Simulation summary

niobium(IV) oxide in I41/a | rev-vdW-DF2 (remark: not checked against measurements) | enthalpy of formation -2.71 eV/atom; vs expt.: NbO2 (deformed rutile, I41/a): formation enthalpy -190.4 kcal/mol, or -2.752 eV/atom (298.15 K, third-law analysis of data at 1673-1823 K, H2 reduction equilibrium)
C11b tungsten silicide | optB88-vdW//rev-vdW-DF2 | enthalpy of formation -0.18 eV/atom; vs expt.: formation enthalpy -92.885 kJ/mol
diruthenium phosphide in Pnma | rev-vdW-DF2 (remark: not checked against measurements; has imaginary modes) | enthalpy of formation (from solid Ru and black phosphorus) -0.38 eV/atom
hafnium dodecaboride in Fm-3m | optB88-vdW//rev-vdW-DF2 (remark: not checked against measurements) | enthalpy of formation -0.20 eV/atom
WAl12 in Im-3 | r2SCAN+rVV10//rev-vdW-DF2 | enthalpy of formation -0.06 eV/atom
titanium(III) nitride | rev-vdW-DF2 (remark: not checked against measurements) | enthalpy of formation -1.91 eV/atom; vs expt.: formation enthalpy -80.5 kcal/mol (face-centred cubic)
distorted rutile molybdenum(IV) oxide | RPBE//rev-vdW-DF2 (remark: not checked against measurements) | enthalpy of formation -1.73 eV/atom; vs expt.: formation enthalpy -588.7 kJ/mol (298 K)
Ta3N5 in Cmcm | r2SCAN+rVV10//rev-vdW-DF2 (remark: not checked against measurements) | enthalpy of formation -1.31 eV/atom; vs expt.: formation enthalpy -849.8 kJ/mol (powder, high-temperature oxide melt drop solution calorimetry)
aluminium triiodide in P21/c | r2SCAN+rVV10//rev-vdW-DF2 (remark: not checked against measurements) | enthalpy of formation (from solid Al and I₂ gas) -1.04 eV/atom
RuTi in Pm-3m | PBEsol on r2SCAN geometries | enthalpy of formation -0.75 eV/atom; vs expt.: formation enthalpy -154 kJ/mol (by calorimetry)
Rh5Si3 in Pbam | RPBE//rev-vdW-DF2 | enthalpy of formation -0.73 eV/atom
AlCl3 in C2/m | RPBE//rev-vdW-DF2 (remark: not checked against measurements) | enthalpy of formation -1.43 eV/atom; vs expt.: formation enthalpy -704.3 kJ/mol (298.15 K, evaluated thermochemical table)
PdH in Fm-3m | optB88-vdW//rev-vdW-DF2 (remark: not checked against measurements; counts from a falsely ferromagnetic state of an element; has imaginary modes) | enthalpy of formation -0.01 eV/atom
NbB2 in P6/mmm | RPBE on r2SCAN geometries | enthalpy of formation -0.71 eV/atom; vs expt.: formation enthalpy -60 kcal/mol (298 K)
skutterudite iridium triphosphide | r2SCAN+rVV10//rev-vdW-DF2 (remark: not checked against measurements) | enthalpy of formation (from solid Ir and black phosphorus) -0.74 eV/atom
hexagonal trinickel nitride | r2SCAN+rVV10//rev-vdW-DF2 (remark: not checked against measurements) | enthalpy of formation 0.00 eV/atom
Pt5Al3 in Pbam | rev-vdW-DF2 | enthalpy of formation -0.90 eV/atom; vs expt.: formation enthalpy -704 kJ/mol (quoted from the de Boer and Pretorius compilations)
CsCl-type ScAl | optB88-vdW//rev-vdW-DF2 | enthalpy of formation -0.48 eV/atom
FeB-type titanium monoboride | optB88-vdW//rev-vdW-DF2 (remark: not checked against measurements) | enthalpy of formation -0.83 eV/atom; vs expt.: formation enthalpy -160.25 kJ/mol, or -0.83044 eV/atom (298 K)
Rh2B in Pnma | optB88-vdW//rev-vdW-DF2 (remark: not checked against measurements) | enthalpy of formation -0.18 eV/atom
Ir2Zn11 in I-43m | rev-vdW-DF2 (remark: not checked against measurements) | enthalpy of formation -0.18 eV/atom
CoB in Pnma | optB88-vdW//rev-vdW-DF2 (remark: not checked against measurements) | enthalpy of formation -0.35 eV/atom
TiP-type hafnium monophosphide in P63/mmc | optB88-vdW//rev-vdW-DF2 (remark: not checked against measurements) | enthalpy of formation (from solid Hf and black phosphorus) -1.33 eV/atom
B82-Zr2Al | optB88-vdW//rev-vdW-DF2 | enthalpy of formation -0.37 eV/atom
tetragonal dimolybdenum boride in I4/mcm | r2SCAN+rVV10//rev-vdW-DF2 (remark: not checked against measurements) | enthalpy of formation -0.34 eV/atom; vs expt.: formation enthalpy -106.8 kJ/mol (tetragonal)
orthorhombic vanadium hemicarbide | optB88-vdW//rev-vdW-DF2 (remark: not checked against measurements) | enthalpy of formation -0.51 eV/atom; vs expt.: V2C (phase not stated): formation enthalpy -147.4 kJ/mol
Rh2Al9 in P21/c | r2SCAN+rVV10//rev-vdW-DF2 | enthalpy of formation -0.51 eV/atom
L12 scandium trialuminide in Pm-3m | RPA@PBEsol//rev-vdW-DF2 (remark: not checked against measurements) | enthalpy of formation -0.46 eV/atom; vs expt.: formation enthalpy -174 kJ/mol (L12 ordered cubic, 300 K)
dizirconium silicide in I4/mcm | rev-vdW-DF2 | enthalpy of formation -0.78 eV/atom; vs expt.: formation enthalpy -210 kJ/mol, or -0.724 eV/atom (298 K)
titanium monoaluminide in P4/mmm | PBEsol on rescaled r2SCAN geometries (remark: run without spin, though r2SCAN would give the crystal moments) | enthalpy of formation -0.41 eV/atom; vs expt.: TiAl (L10 (γ), P4/mmm): formation enthalpy -75.3 kJ/mol, or -0.39 eV/atom (298 K)
niobium(IV) bromide in C2/m | rev-vdW-DF2 (remark: not checked against measurements) | enthalpy of formation (from solid Nb and Br₂ gas) -1.17 eV/atom
TiAlN2 in I41/amd | PBEsol on rescaled r2SCAN geometries | enthalpy of formation -1.52 eV/atom